| crystal | symmetry | system | method | remark | result | measured |
|---|---|---|---|---|---|---|
| Ni4CoMn3 | Cmmm | - | MEAM (force field) | doubtful: it relaxed to a cell whose proportions differ from the given one's by over 8% | modulus of rigidity (Hill average) 64.67 GPa; E_Hill 172.2 GPa | - |
| MoNbN2 | P-6m2 | - | PET-OMat-S (machine-learned potential) | - | modulus of rigidity (Hill average) 191.9 GPa; E_Hill 479.0 GPa; elastic tensor component C11 487.0 GPa; elastic tensor component C12 193.1 GPa; elastic tensor component C13 207.6 GPa; elastic tensor component C33 702.7 GPa | - |
| Hf2FeAgO6 | R3 | - | PET-OMat-S (machine-learned potential) | - | modulus of rigidity (Hill average) 55.57 GPa; E_Hill 149.1 GPa; elastic tensor component C11 276.8 GPa; elastic tensor component C12 160.5 GPa; elastic tensor component C13 94.12 GPa; elastic tensor component C33 204.6 GPa | - |
| CdBe3O4 | I-42m | on the lattice of Be3ZnO4 | MACE-MPA-0 (machine-learned potential) | - | modulus of rigidity (Hill average) 83.69 GPa; E_Hill 225.2 GPa; elastic tensor component C11 337.3 GPa; elastic tensor component C12 225.7 GPa; elastic tensor component C13 203.6 GPa; elastic tensor component C33 273.4 GPa | - |
| GaIn3Se4 | P3m1 | - | MACE-MPA-0+D3(BJ) (machine-learned potential) | - | modulus of rigidity (Hill average) 15.62 GPa; E_Hill 40.09 GPa; elastic tensor component C11 71.06 GPa; elastic tensor component C12 26.84 GPa; elastic tensor component C13 11.09 GPa; elastic tensor component C33 47.47 GPa | - |
| SrCaS2 | P4/mmm | - | PET-OMat-S (machine-learned potential) | - | modulus of rigidity (Hill average) 35.13 GPa; E_Hill 85.43 GPa; elastic tensor component C11 94.56 GPa; elastic tensor component C12 36.74 GPa; elastic tensor component C13 18.95 GPa; elastic tensor component C33 112.9 GPa | - |
| Ge2SSe | R-3m | - | DFT-PBEsol | - | modulus of rigidity (Hill average) 50.81 GPa; E_Hill 122.3 GPa; elastic tensor component C11 132.8 GPa; elastic tensor component C12 28.39 GPa; elastic tensor component C13 46.00 GPa; elastic tensor component C33 113.0 GPa | - |
| Mg3O2Te | P-3m1 | - | DFT-PBE | doubtful: differences from other cells or methods may come from unequal k-meshes, smearings or other settings | modulus of rigidity (Hill average) 29.70 GPa; E_Hill 79.73 GPa; elastic tensor component C11 119.9 GPa; elastic tensor component C12 66.29 GPa; elastic tensor component C13 66.25 GPa; elastic tensor component C33 120.9 GPa | - |
| Al2GaInSb4 | Pmm2 | - | MACE-MPA-0+D3(BJ) (machine-learned potential) | - | modulus of rigidity (Hill average) 23.11 GPa; E_Hill 60.73 GPa | - |
| zinc-blende CdTe | F-43m | - | PET-OMAD-S+D3(BJ) (machine-learned potential) | - | modulus of rigidity (Hill average) 13.02 GPa; E_Hill 35.64 GPa; elastic tensor component C11 54.85 GPa; elastic tensor component C12 40.25 GPa; elastic tensor component C44 19.18 GPa | shear modulus 14.2 GPa, Young's modulus 37 GPa (zincblende), C11 55.7 GPa (zincblende), C12 36.5 GPa (zinc blende), C44 20.2 GPa (at room temperature, on a single crystal) |
| Ir4TaTi | F-43m | - | MACE-MPA-0 (machine-learned potential) | - | modulus of rigidity (Hill average) 93.91 GPa; E_Hill 252.7 GPa; elastic tensor component C11 367.7 GPa; elastic tensor component C12 224.2 GPa; elastic tensor component C44 112.5 GPa | - |
| ZnHgSTe | P3m1 | - | revPBE | - | modulus of rigidity (Hill average) 16.80 GPa; E_Hill 44.72 GPa; elastic tensor component C11 67.82 GPa; elastic tensor component C12 35.36 GPa; elastic tensor component C13 28.13 GPa; elastic tensor component C33 78.08 GPa | - |